Simulation summary

* magnesium thallium antimonide (MgTlSb) [No. 62]: r2SCAN+rVV10 calculated bandgap 0.57 eV
* lead molybdenum oxide (PbMoO4) [No. 141]: r2SCAN+rVV10 calculated bandgap 3.10 eV
* lithium molybdenum oxide (LiMoO3) [No. 204]: r2SCAN meta-GGA calculated bandgap 0.00 eV
* lanthanum ruthenium arsenide (LaRu2As2) [No. 139]: r2SCAN+rVV10 calculated bandgap 0.00 eV; vs expt.: band gap = 0 eV (a metal, no gap)
* magnesium osmium hydride (Mg3OsH8) [No. 164]: HSE06 hybrid DFT calculated bandgap 4.07 eV
* NaGeTaO5 [No. 15]: HSE06 hybrid DFT calculated bandgap 5.16 eV
* calcium lead titanium oxide (CaPbTi2O6) [No. 26]: HSE06 hybrid DFT calculated bandgap 3.35 eV
* SrMn2N2 [P-3m1]: HSE06 hybrid DFT calculated bandgap 1.18 eV
* SbOCl [No. 11], start: r²SCAN: GW (G0W0@r2SCAN) calculated bandgap 4.00 eV
* yttrium rhodium phosphide (YRhP) [No. 194]: DFT (PBE) calculated bandgap 0.00 eV
* Al2SeS2 [No. 109]: HSE06+D3 calculated bandgap 3.76 eV
* NaLi4 [R-3m]: DFT (PBE) calculated bandgap 0.00 eV
* RbSbB6O12 [No. 148]: HSE06 hybrid DFT calculated bandgap 6.55 eV
* PdAs2H [No. 53]: r2SCAN meta-GGA calculated bandgap 0.00 eV
* Tl2Ge2Te3 [No. 5]: HSE06 hybrid DFT calculated bandgap 0.41 eV
* mercury palladium fluoride (HgPdF6) [No. 148]: G0W0 with spin-orbit coupling calculated bandgap 4.18 eV